First-principles data

When Ta₄W₃ in I4/mmm is calculated with HSE06, the formation energy is -0.08 eV/atom.

We ran PBEsol on AlN in P4₂/mnm and found that its calculated smallest direct gap is 3.775 eV. When AlN (F-43m) is measured, the smallest direct gap is 5.93 eV (film, spectroscopic ellipsometry).

We ran PBEsol on Sr₂LuWO₆ in C2/m and found that its bulk modulus is 156 GPa.

We ran PBEsol on YRhP in P-62m and found that its lowest optical phonon at the zone centre (negative if imaginary) is 80.09 cm⁻¹, its resistivity from phonons at 300 K (in the basal plane) is 188.1 μΩ cm, its resistivity from phonons at 300 K (along c) is 87.34 μΩ cm, its electron-phonon coupling constant λ is 1.550 and its electrons' mean free path at 300 K is 1.893 nm.

When Y3Ag2 in Cmmm is calculated with PBEsol, the formation energy is -0.21 eV/atom.

When MgHg₂ZnSe₄ in R3m is calculated with SevenNet-0 (machine-learned potential), the volume is 28.0 Å³/atom.

When BaV2O6 in Pbam is calculated with r2SCAN, the lowest optical phonon at the zone centre (negative if imaginary) is 54.91 cm⁻¹.

When AgCu₆Si in P-6m2 is calculated with AM05, the formation energy is -0.03 eV/atom.